zirconium titanate (P-4m2), at 2.5 GPa
functional: rigid-ion Morse (force field)
V/N: 11.0 Å^3/atom

WMoSe2Te2 (P21/m), +1.6% biaxial strain in the (001) plane
functional: DFT (LDA)
near-Fermi-level density of states (DOS, window half-width ≈ 0.4 eV): 0.335 states/eV per atom

titanium molybdenum nitride TiMo3N4 (P2/m), +1.6% biaxial strain in the (001) plane
functional: r²SCAN+rVV10
near-Fermi-level density of states (DOS, window half-width ≈ 0.2 eV): 0.441 states/eV per atom

orthorhombic zinc germanium dinitride (Pna21), +3% biaxial strain in the (001) plane
functional: HSE06@PBE
calculated Eg: 2.91 eV
observed: unstrained ZnGeN2 (Pna21): band gap = 3.3 eV (approximate value)

calcium cadmium arsenide CaCd2As2 (P-3m1), -0.5% biaxial strain in the (0001) plane
functional: SevenNet-0 (machine-learned potential)
energy difference ΔE with respect to the unstrained lattice: 0.336 meV per atom
half-trace of the in-plane stress tensor (compression negative): -0.423 GPa

CaHgOS (P63mc), +0.8% biaxial strain in the (0001) plane
functional: DFT (PBEsol)
calculated Eg: 0.77 eV

Li2ClBr (P3m1)
functional: GW (G₀W₀@PBEsol)
calculated Eg: 7.72 eV

ScInN2 (P4/mmm), +3.38% shear strain between [100] and [001]
functional: DFT (PBEsol)
lowest optical phonon frequency at Γ (imaginary shown as negative): 148.1 1/cm

platinum monosilicide (P63mc)
functional: DFT (r2SCAN)
remark: doubtful: it includes the strain energy of another functional's geometry
relative energy E_rel (reference: Pnma structure): 275.9 meV per atom

lead tungsten selenide PbWSe4 (P2/m), on the lattice of SnWSe4
functional: r²SCAN+rVV10
near-Fermi-level density of states (DOS, window half-width ≈ 0.2 eV): 0.303 states/eV per atom

iron nickel boride FeNiB2 (Pmc21)
functional: PET-MAD-S 1.6 (machine-learned potential)
V/N: 7.8 Å^3/atom

niobium molybdenum nitride NbMo3N4 (P-6m2), +0.5% biaxial strain in the (0001) plane
functional: DFT (PBE)
unit-cell edge length a: 2.894 Å
c-axis length: 22.84 Å
mass density: 8.758 g cm⁻³
nearest-neighbor distance averaged over all atoms: 2.193 Å
shortest center-to-vertex distance in the Mo coordination polyhedron: 2.187 Å
longest Mo–neighbour distance in the first coordination sphere: 2.192 Å

CuPt-ordered In2AsSb (R3m)
functional: DFT (PBE)
unit-cell edge length a: 4.536 Å
c-axis length: 22.24 Å
mass density: 5.358 g cm⁻³
nearest-neighbor distance averaged over all atoms: 2.731 Å

alpha-dimagnesium silicate, at 3 GPa
functional: DFT (PBEsol)
lowest optical phonon frequency at Γ (imaginary shown as negative): 103.2 1/cm
mean clamped-ion dielectric constant: 2.871
long-wavelength index of refraction (isotropic average): 1.694
observed: Mg2SiO4 (forsterite, Pnma) at ambient pressure: refractive index = 1.66 (at 589 nm)

WMoS3Se (P3m1)
functional: PBE+D3(BJ)
V/N: 17.9 Å^3/atom

rubidium bromide (F-43m)
functional: revPBE+D3(BJ)
V/N: 59.5 Å^3/atom
observed: RbBr (Fm-3m): volume = 40.65 Å³/atom (diffraction)

Ni3Si (Pm-3m)
functional: WC
remark: doubtful
near-Fermi-level density of states (DOS, window half-width ≈ 0.2 eV): 0.452 states/eV per atom

titanium tin nitride TiSn2N4 (I-42d)
functional: DFT (PBE)
mass density: 5.480 g cm⁻³
nearest-neighbor distance averaged over all atoms: 1.970 Å
unit-cell edge length a: 7.458 Å
c-axis length: 7.437 Å
average distance from the Sn site to its 4 nearest neighbors: 2.071 Å

magnesium mercury sulfide MgHgS2 (P-4m2)
functional: r²SCAN+D4
V/N: 24.0 Å^3/atom

Fe4N (R-3m)
functional: MACE-MPA-0 (machine-learned potential)
formation energy: 0.13 eV/atom
observed: Fe4N (Pm-3m): formation enthalpy = -2.6 kcal/mol (298 K)

indium gallium aluminum nitride InGaAl2N4 (P-42m)
functional: PET-OMAD-S+D3(BJ) (machine-learned potential)
remark: without LO-TO splitting
maximum zone-center phonon frequency (no LO-TO splitting): 684 1/cm

C14 ErMg2
functional: WC
magnetic moment per atom: 0.78 Bohr magnetons per atom

La2Si2O7 (P21/m)
functional: MACE-MPA-0+D3(BJ) (machine-learned potential)
remark: without LO-TO splitting
maximum zone-center phonon frequency (no LO-TO splitting): 1000 1/cm

HfSSe (P3m1)
functional: hybrid DFT (HSE06)
calculated minimum direct energy gap: 2.382 eV